LDA predicts that rock-salt ZrN in Fm-3m has an atomic volume of 11.6 Å³/atom. Measurements on ZrN (Fm-3m) find a volume of 11.99 Å³/atom (diffraction).
GGA-PBE predicts that Pd$_{2}$Pt$_{2}$GeSi$_{3}$ in Pm has a DOS near E$_{F}$ (about ±0.2 eV) of 0.263 states/eV per atom.
LDA gives IrCo$_{2}$ in I4/mcm a magnetic moment of 1.26 μ_B/atom.
GGA-PBEsol predicts that calcite-type ScBO$_{3}$ (remark: without LO-TO splitting) has a highest-frequency Γ mode without LO–TO splitting of 1216 cm^-1.
GGA-PBE gives IrCo$_{4}$Al$_{7}$ in Pmmm (biaxial ε$_{∥}$ = -1%, (001) plane) a lattice constant a of 4.127 angstrom, a b-axis lattice constant of 5.236 angstrom, a cell length c of 8.162 angstrom, a ρ$_{calc}$ of 5.808 g/cm^3, an avg. NN distance r$_{NN}$ of 2.418 angstrom and a shortest Co–neighbor distance in the first coordination shell of 2.401 angstrom.
revTPSS gives Ir$_{3}$VO$_{8}$ in Cmmm a magnetic moment of 0.05 μ_B/atom.
GGA-PBEsol gives CsNiI$_{3}$ in P6$_{3}$/mmc an atomic volume of 33.7 Å³/atom. Experiment gives it a volume of 36.41 Å³/atom (100 K, diffraction).
r²SCAN gives LiO in P4$_{2}$/mmc (remark: doubtful: the k-mesh, or the interpolation on it, may be too coarse) a DOS near E$_{F}$ (about ±0.2 eV) of 0.140 states/eV per atom.
AM05 gives Au2Na in Fd-3m (+1.5% uniaxial strain along [110]) a DOS near E$_{F}$ (about ±0.2 eV) of 0.245 states/eV per atom.
GGA-PBEsol predicts that Pb$_{7}$S$_{5}$Te$_{2}$ in C2/m (remark: without LO-TO splitting) has a highest-frequency Γ mode without LO–TO splitting of 212 cm^-1.
LDA gives ordered GeS$_{0.25}$Se$_{0.75}$ in Pm (uniaxially strained by +1% along [001], zero transverse strain) a m$_{e}$* of 0.24 m_e.
SevenNet-l3i5 (machine-learned potential) predicts that ordered Hf$_{0.5}$Zr$_{0.5}$O$_{2}$ in Cmmm has a total energy with respect to the I$\bar{4}$m2 structure of 32.39 meV per atom.
PBE0@PBE gives HfSi5N8 in R-3m a theoretical VBM–CBM gap of 3.92 eV.
PET-OMat-S (machine-learned potential) gives Y$_{3}$Sc$_{3}$AlN$_{7}$ in R3m an atomic volume of 12.4 Å³/atom.
GGA-PBE gives CrN in I4/mmm (biaxial ε$_{∥}$ = +2.4%, (001) plane) a magnetic moment of 0.00 μ_B/atom.
rigid-ion Morse (force field) gives Sc$_{2}$ZnSnO$_{6}$ in P$\bar{6}$m2 (at p = 8 GPa) an atomic volume of 11.8 Å³/atom.
mBJ gives ordered AlAs$_{0.5}$P$_{0.5}$ in R3m (biaxial ε$_{∥}$ = +1.5%, (11$\bar{2}$0) plane) a theoretical VBM–CBM gap of 1.93 eV.
r²SCAN gives BaSrNb$_{2}$O$_{6}$ in P4/mmm (strained +6.75% in shear between [110] and [001]) an avg. NN distance r$_{NN}$ of 2.184 angstrom, a shortest Nb–neighbor distance in the first coordination shell of 2.034 angstrom and a longest Nb bond length in the first coordination shell of 2.037 angstrom.
PBE+D3(BJ) gives AuI in P4$_{2}$/ncm (biaxial ε$_{∥}$ = +4.5%, (001) plane) a lattice constant a of 4.462 angstrom, a cell length c of 13.11 angstrom, a ρ$_{calc}$ of 8.241 g/cm^3, an avg. NN distance r$_{NN}$ of 2.614 angstrom, a shortest Au–neighbor distance in the first coordination shell of 2.614 angstrom and a longest Au bond length in the first coordination shell of 2.614 angstrom. As measured, unstrained AuI (AuI type, tetragonal, P42/ncm) has a = 4.35 Å. As measured, unstrained AuI (tetragonal, P42/ncm) has a density of 8.25 g/cm³.
GW (G0W0 from PBE) predicts that zinc blende BeSe has a theoretical direct gap E$_{g}$,dir of 5.832 eV. When it is measured, the smallest direct gap is 5.5 eV (zincblende, direct gap at zone centre).
PW91 predicts that Li2Au in R3m has an atomic volume of 17.5 Å³/atom.
LDA predicts that ordered In$_{0.25}$Ga$_{0.75}$N in Pm has a m$_{e}$* of 0.10 m_e.
r²SCAN gives FePtNi$_{2}$ in R$\bar{3}$m a theoretical VBM–CBM gap of 0.00 eV.
GGA-PBE predicts that Mo$_{2}$CoNiP$_{2}$ in P$\bar{6}$2m (biaxial ε$_{∥}$ = +0.5%, (0001) plane) has a DOS near E$_{F}$ (about ±0.4 eV) of 0.661 states/eV per atom, an energy relative to the unstrained structure of 0.786 meV per atom and a mean in-plane stress (negative in compression) of 2.126 GPa.